PBE gives B10Gd3Zr2 in #191 a bulk modulus of 184 GPa.

PBE predicts that Al2BFe2La in #123 has a bulk modulus of 122 GPa.

r2SCAN gives FeGeNiSiY in #44 a bulk modulus of 122 GPa.

r2SCAN+rVV10 gives AuInTe2 in Ibam a bulk modulus of 23 GPa.

Experimentally, CrO(OH) (Pmn21) has a bulk modulus of 191 GPa (300 K, synchrotron X-ray diffraction to 6.2 GPa). r2SCAN+U gives bracewellite (chromium oxyhydroxide) a bulk modulus of 151 GPa.

PBE gives BeB6 in Fm-3m a bulk modulus of 212 GPa.

PBE gives B12Na2Nb3 in #166 a bulk modulus of 157 GPa.

r2SCAN predicts that Ge2LaRu2 in #139 has a bulk modulus of 124 GPa.

r2SCAN predicts that AsTe4TlYb2 in #35 has a bulk modulus of 36 GPa.

r2SCAN+rVV10 predicts that F6HoKRb2 in #14 has a bulk modulus of 38 GPa.

r2SCAN predicts that lithium aluminate in #66 has a bulk modulus of 172 GPa.

r2SCAN predicts that GdPPd in #194 has a bulk modulus of 120 GPa.

r2SCAN+U predicts that cobalt chromate in #63 has a bulk modulus of 79 GPa.

r2SCAN predicts that B2Fe2TiW in #189 has a bulk modulus of 250 GPa.

r2SCAN gives cubic yttrium oxyfluoride in #216 a bulk modulus of 156 GPa.

r2SCAN predicts that Lu3YMg2Cd2 in P-4m2 has a bulk modulus of 56 GPa.